| Crystal | Method | Average volume per atom [Å³ per atom] | expt. |
|---|---|---|---|
| NaCl-type indium arsenide | TM | 22.4 | InAs (F-43m): volume 27.79 Å³/atom (diffraction) |